DFT results

## In2Ga5GeP2Sb6 in P1, far pair
r2SCAN+SOC results
D(E) averaged from about 0.4 eV below to about 0.4 eV above EF: 0.143 states/eV per atom

## Sb3Se4, neutral Se-site vacancy (V_{Se}) (6-fold site) in a sheet, 28-atom simulation cell, Sb-rich chemical potentials
r2SCAN results
remark: doubtful: it includes the strain energy of another functional's geometry
E_form: -1.38 eV

## YMn2Ge2 in No. 139, neutral antisite Y on the Mn sublattice, 25-atom cell, from the pure elements
HSE06 results
remark: doubtful: it includes the strain energy of another functional's geometry
E_form: 0.94 eV

## caesium lead triiodide in Cmcm, (110) face, 9.0 Å thin film
HSE06 results
E_vac − E_VBM: 6.09 eV
experiment: CsPbI3 (orthorhombic perovskite, Pnma): ionisation energy = 6.25 eV (film, UPS with fitted band onset)

## LiNi2IO6 in R3
PBEsol+SOC results
largest atomic spin magnetic moment: 1.414 μ_B
maximum absolute local orbital moment: 0.134 μ_B

## Cr2Co3Ni3 in Fmmm
PET-OMat-S (machine-learned potential) results
GH: 112.2 GPa
VRH Young's modulus: 276.4 GPa
highest zone-center phonon frequency of the computed cell: 295.4 cm⁻¹
mixing energy relative to CrNi3 and CrCo3 in the Pm-3m structure: 19.96 meV atom⁻¹
Poisson's ratio (Voigt–Reuss–Hill average): 0.232
longitudinal wave velocity of the polycrystalline aggregate: 6.077 km/s

## Nb4SiBi2, (100) film, about 10 Å thick (on the ordered crystal's own axes)
HSE03 results
D(E) averaged from about 0.2 eV below to about 0.2 eV above EF: 0.598 states/eV per atom

## wurtzite zinc telluride in P63mc, Fe replacing Zn (Fe_{Zn}), 12.5% Fe-doped
CAM-B3LYP results
theoretical largest energy gap near the Fermi level: 4.477 eV
theoretical electronic gap between occupied and empty levels: 4.477 eV
total spin magnetic moment of the cell: 4 μ_B
largest atomic spin magnetic moment: 3.528 μ_B
experiment: ZnTe (P63mc): band gap = 2.3 eV (nanostructure, micro-photoluminescence of single nanowires at room temperature)

## TiFe2Al in Fm-3m, (110) face, 4.1 Å thin film
PBEsol results
remark: doubtful
mean nearest-neighbour (NN) spacing: 2.323 angstrom
geometric slab thickness excluding atomic radii: 2.518 angstrom
minimum atomic pair distance r_min: 2.279 angstrom

## CaRu2BGe2 in P4/mmm, neutral Ca on the Ru site (Ca_{Ru}), calculated in a cell of 24 atoms
PBEsol+DMFT results
largest screened d-shell local moment in the paramagnetic phase: 0.065 μ_B
largest instantaneous d-shell magnetic moment: 1.446 μ_B

## Pt2Au in I4/mmm
HSE06 results
theoretical band gap: 0.00 eV

## TiIrCoSi in F-43m, (110) face, 10.4 Å thin film
HSE06 results
remark: not the ground state; doubtful: this k-mesh is coarse for a metal
workfunction: 4.59 eV